Computed values

magnesium niobate [P$\bar{3}$1m]
functional: GW (G0W0 from r2SCAN)
calculated direct gap E$_g$,dir: 4.975 eV
experiment: MgNb2O6 (Pbcn): optical gap 4.2 eV (single crystal, 15 K, optical absorption edge)